DFT results

According to r2SCAN, SrCrF6 in R-3m has a lattice constant a of 7.106 Å, a c of 6.834 Å, a density of 4.227 g/cc and a mean distance to the closest neighbouring atom of 1.925 Å. When SrCrF6 (R-3m) is measured, a = 7.109, c = 6.863 Å.

According to r2SCAN, Ir4Ti3HfY2 in C222, orthorhombic (ε_[100] = -0.8%, uniaxial) has a lattice constant a of 6.008 Å, a cell parameter along the b axis of 10.83 Å, a c of 6.077 Å, a density of 10.66 g/cc, a mean distance to the closest neighbouring atom of 2.683 Å and a shortest Hf–neighbor distance in the first coordination shell of 2.613 Å.